Computed values

cadmium sulfide CdS (R3m) / DFT-HSE06 / V/N: 25.5 Å³/atom [experiment: CdS (F-43m): volume = 24.81 Å³/atom (diffraction)]
zinc tin selenide ZnSn4Se5 (I4) / DFT-PBEsol / V/N: 25.2 Å³/atom